Calculated properties

C$_{18}$Br$_2$F$_{10}$N$_2$S$_2$ [P2$_1$/c], 4 GPa by HSE06+D3 => volume 12 Å³/atom; vs measured: C18Br2F10N2S2 (P21/c) at ambient pressure: volume = 14.10 Å³/atom (110 K, diffraction)
Fr2NiF6 [Fm-3m], +1.5% biaxial strain in the (001) plane by DFT-PBEsol => volume 21 Å³/atom